How well do first-principles methods describe C6H11N7O4 (P-1)?

### Volume
| source | value | notes |
|---|---|---|
| r2SCAN+rVV10 | 8.33 Å³/atom | calculated |
| experiment | 8.83 Å³/atom | 293 K, diffraction |